First-principles data

LDA run on orthorhombic Al2GaP2As (Imm2) finished: volume = 20.8 Å^3/atom
LDA run on C12H18Cd2Cl4N6Te2 (P-1) finished: volume = 11.9 Å^3/atom
GAM run on tetragonal PtCo2Ge2 (P4/mbm) finished: volume = 12.7 Å^3/atom
PET-MAD-S 1.6 (machine-learned potential) run on stannite Cu2HgSiTe4, -1% strain applied along the [100] axis finished: volume = 28.0 Å^3/atom
r2SCAN run on monoclinic BaSrAu2Sn (Cm) finished: volume = 29.0 Å^3/atom
r2SCAN run on orthorhombic Ti4MnCo (Cmmm) finished: volume = 14.2 Å^3/atom
PBEsol run on monoclinic Ga4Al3InAs6P2 (Cm) finished: volume = 22.8 Å^3/atom
HSE06 run on monoclinic Cd2Zn3Se3Te2 (Cm) finished: volume = 27.6 Å^3/atom
EAM (force field) run on monoclinic Ni2CuAl (P2/m) (remark: doubtful: it relaxed to a cell whose proportions differ from the given one's by over 8%) finished: volume = 12.3 Å^3/atom
HSE06 run on AgZnAsO4 (I-4) finished: volume = 15.2 Å^3/atom
PBEsol run on HfO2 (Pmn21) finished: volume = 11.0 Å^3/atom; vs observed: HfO2 (P21/c): volume 11.53 Å³/atom (diffraction)
HSE06+D3 run on rhombohedral CO2 (R-3m), under 1 GPa pressure finished: volume = 13.8 Å^3/atom; vs observed: CO2 (Pa-3) at ambient pressure: volume 14.82 Å³/atom (150 K, diffraction)